Within PBE, barium ytterbium telluride (BaYbTe₂) (R3̄m) is found to have a net magnetization of 0.00 μB/atom. C₂NS₂ (P2/c) was studied in r2SCAN+D4, where its net magnetization equals 0.00 μB/atom. Within r²SCAN, calcium rhodium beryllium germanide (CaRh₄Be₂Ge₂) (I4/mmm) is found to have a net magnetization of 0.00 μB/atom. ordered Ba₀.₅Sr₀.₅S (R3̄m) was studied in r2SCAN+rVV10, where its net magnetization equals 0.00 μB/atom. rubidium lanthanum oxide (RbLaO₂) (R3̄m) was studied in HSE06, where its net magnetization equals 0.00 μB/atom. lithium bismuth fluoride (Li₃BiF₆) (Pmn2₁) was studied in r²SCAN, where its net magnetization equals 0.00 μB/atom. B2 CoFe was studied in PBE, where its net magnetization equals 2.27 μB/atom. Experiment gives CoFe (Pm-3m) a saturation moment per atom of 2.4 μB (nearly complete atomic order). Within r²SCAN, LaCo3 (P63/mmc) is found to have a net magnetization of 0.00 μB/atom. Within r2SCAN+rVV10, Ca₄SiSBr₂ (Cccm) is found to have a net magnetization of 0.00 μB/atom. lithium tin sulfide (Li₄SnS₄) (P4₂/nmc) was studied in PBEsol, where its net magnetization equals 0.00 μB/atom. Within r2SCANh, zinc beryllium selenide (ZnBeSe₂) (I4̄2d) is found to have a net magnetization of 0.00 μB/atom. magnesium ruthenium phosphide (MgRu₂P₂) (I4/mmm) was studied in r²SCAN, where its net magnetization equals 0.00 μB/atom. magnesium fluoride (MgF₂) (Pnma) was studied in PBE, where its net magnetization equals 0.00 μB/atom. La4Fe3O12 (R-3) was studied in r2SCAN+U (remark: the magnetic order is undecided), where its net magnetization equals 0.63 μB/atom. SiO₂ (Immm) was studied in r²SCAN, where its net magnetization equals 0.00 μB/atom. Within r²SCAN, potassium cobalt oxide (KCo₄O₈) (P2₁/c) (remark: the magnetic order is undecided) is found to have a net magnetization of 0.23 μB/atom. Within PBE, TiRhSn (F-43m) is found to have a net magnetization of 0.19 μB/atom. Within r²SCAN, ThNiP2 (P4/nmm) (remark: the magnetic order is undecided) is found to have a net magnetization of 0.00 μB/atom. Within r²SCAN, lithium gold fluoride (LiAuF₆) (P6₃/m) is found to have a net magnetization of 0.00 μB/atom. Within r2SCAN+U, cobalt manganese iron oxide (CoMnFe₄O₈) (F4̄3m) is found to have a net magnetization of 0.86 μB/atom. As measured, Co0.5Mn0.5Fe2O4 (Fd-3m) has a saturation moment per atom of 0.53 μB (nanostructure, 4.2 K, VSM to 12 T). rubidium cobalt oxide (Rb₂CoO₃) (C2/m) was studied in r2SCAN+U, where its net magnetization equals 0.00 μB/atom. Within r2SCAN+rVV10, TcOCl₂·2H₂O (C2/m) is found to have a net magnetization of 0.00 μB/atom. ZnAl2SnN4 (I-42m) was studied in r²SCAN, where its net magnetization equals 0.00 μB/atom. Within r²SCAN, nickel molybdenum telluride (Ni₃MoTe₄) (P4̄3m) is found to have a net magnetization of 0.21 μB/atom. intermetallic La₅NiPb₃ (P6₃/mcm) was studied in PBE, where its net magnetization equals 0.00 μB/atom. MnPtSb (F-43m) was studied in r²SCAN, where its net magnetization equals 1.39 μB/atom. Experimentally, it has a saturation moment per atom of 1.38 μB (C1b, 0 K, slowly cooled from 850 C, ordered). Within r²SCAN, Bi4Ti3O12 (Pc) is found to have a net magnetization of 0.00 μB/atom. Within HSE06, sodium samarium oxide (NaSmO₂) (Cccm) (remark: 4f moments left out) is found to have a net magnetization of 0.00 μB/atom. intermetallic LiNiIr₂ (Imm2) was studied in r²SCAN, where its net magnetization equals 0.00 μB/atom. Within PBE, intermetallic Y₄PtGa₁₂ (Im3̄m) is found to have a net magnetization of 0.00 μB/atom. radium chloride (RaCl₂) (Fm3̄m) was studied in r2SCAN+rVV10, where its net magnetization equals 0.00 μB/atom. rubidium manganese chloride (RbMnCl₄) (P2₁/c) was studied in r2SCAN+U+rVV10, where its net magnetization equals 0.67 μB/atom.